DFT results

crystal; symmetry; system; functional; magnetic moment [μB per atom]; expt.
orthorhombic Fe5Co2; Fmmm; +1.6% biaxial strain in the (001) plane; DFT-r2SCAN; 2.4; -
orthorhombic FeP; Pnma; on the lattice of FeAs; rev-vdW-DF2; 0.0; -
tetragonal GdNb2Pd8Cu; I4/mmm; -; PBE+U; 0.0; -
HfVN2; Ama2; -; vdW-DF2; 0.1; -
cubic Laves phase TaCo2; -; -; DFT-PBE; 0.2; -
rhombohedral NaTi4BiO8; R3m; -; DFT-PBE; 0.1; -
hexagonal LaCrGe3; P6_3/mmc; -; DFT-r2SCAN; 0.3; saturation moment per atom 0.24 μB (hexagonal, magnetization)
orthorhombic RuIr2NbO8; Cmm2; -0.8% uniaxial strain along [001]; DFT-PBE; 0.0; -